Calculations on monoclinic YInScN3 (space group C2/m) with PET-OMat-S (machine-learned potential) (remark: without LO-TO splitting) yield a highest optical phonon frequency at Γ of 597 cm⁻¹.
With SevenNet-l3i5 (machine-learned potential), we obtain for W2MoSi6 (space group C2/m) (remark: without LO-TO splitting) a highest optical phonon frequency at Γ of 481 cm⁻¹.
With PBEsol, we obtain for hexagonal ZrN (space group P6_3/mmc) (-1% biaxial strain in the (11-20) plane) (remark: without LO-TO splitting) a highest optical phonon frequency at Γ of 661 cm⁻¹.
Calculations on rhombohedral MoWTaN3 (space group R3) (-0.75% biaxial strain in the (0001) plane) with r2SCAN (remark: without LO-TO splitting) yield a highest optical phonon frequency at Γ of 568 cm⁻¹.
With PBEsol, we obtain for MgZnGe2O6 (space group R3) (remark: without LO-TO splitting) a highest optical phonon frequency at Γ of 680 cm⁻¹.
Calculations on trigonal NbHfN2 (space group P3m1) with MACE-MPA-0 (machine-learned potential) (remark: doubtful: it relaxed to a cell whose proportions differ from the given one's by over 8%; without LO-TO splitting) yield a highest optical phonon frequency at Γ of 469 cm⁻¹.
With PBE, we obtain for tetragonal SnSi4Ge5 (space group I-4m2) (-3.6% biaxial strain in the (001) plane) (remark: without LO-TO splitting) a highest optical phonon frequency at Γ of 406 cm⁻¹.
With PBE+D3(BJ), we obtain for cubic Ga4PN3 (space group P-43m) (remark: without LO-TO splitting) a highest optical phonon frequency at Γ of 554 cm⁻¹.
Calculations on Cd2HgS3 (space group I-4m2) (+2% biaxial strain in the (001) plane, other dimensions held) with Stillinger-Weber (force field) (remark: without LO-TO splitting) yield a highest optical phonon frequency at Γ of 366 cm⁻¹.
With PET-OMAD-S+D3(BJ) (machine-learned potential), we obtain for monoclinic PtHfS4 (space group P2/m) (+1% biaxial strain in the (100) plane) (remark: without LO-TO splitting) a highest optical phonon frequency at Γ of 349 cm⁻¹.
With r2SCAN, we obtain for rhombohedral InBP2 (space group R3m) (remark: without LO-TO splitting) a highest optical phonon frequency at Γ of 731 cm⁻¹.
With PBE+D4, we obtain for trigonal Te (space group P3121) (remark: without LO-TO splitting) a highest optical phonon frequency at Γ of 127 cm⁻¹. Experiment gives it a highest zone-centre phonon of 140 cm⁻¹ (trigonal, 300 K, Raman scattering).
With PBEsol, we obtain for a two-dimensional crystal of ReTe2 (remark: without LO-TO splitting) a highest optical phonon frequency at Γ of 229 cm⁻¹.
With r2SCAN, we obtain for cubic perovskite TiBaO3 (+1% uniaxial strain along [110], other dimensions held) (remark: without LO-TO splitting) a highest optical phonon frequency at Γ of 470 cm⁻¹. Experiment gives unstrained TiBaO3 (P4mm) a highest zone-centre phonon of 519 cm⁻¹ (polycrystal, Raman).
With PBEsol, we obtain for tetragonal Mg2SSe (space group P-4m2) (+1.6% uniaxial strain along [001]) (remark: without LO-TO splitting) a highest optical phonon frequency at Γ of 330 cm⁻¹.
Calculations on NaAg3Cl4 (space group P-43m) with PET-OMat-S (machine-learned potential) (remark: without LO-TO splitting) yield a highest optical phonon frequency at Γ of 192 cm⁻¹.